Calculated properties

According to PBE+D3(BJ), rock-salt LuS in Fm-3m (-3% biaxial strain in the (110) plane) has a volume of 18.0 Å³ per atom. In experiments on unstrained LuS (Fm-3m), the volume is 19.12 Å³/atom (diffraction).

According to r2SCAN, Cd<sub>3</sub>Hg<sub>3</sub>S<sub>5</sub>Se in P3m1 (-1% (0001) biaxial strain) has a volume of 26.1 Å³ per atom.

According to PBE, TlCl in Fm-3m (+0.75% uniaxial strain along [001]) has a volume of 34.8 Å³ per atom. In the lab, unstrained TlCl (Pm-3m) shows a volume of 29.68 Å³/atom (diffraction).

At the PBEsol level, ZnSnPBi in Pmm2 shows a volume of 28.4 Å³ per atom.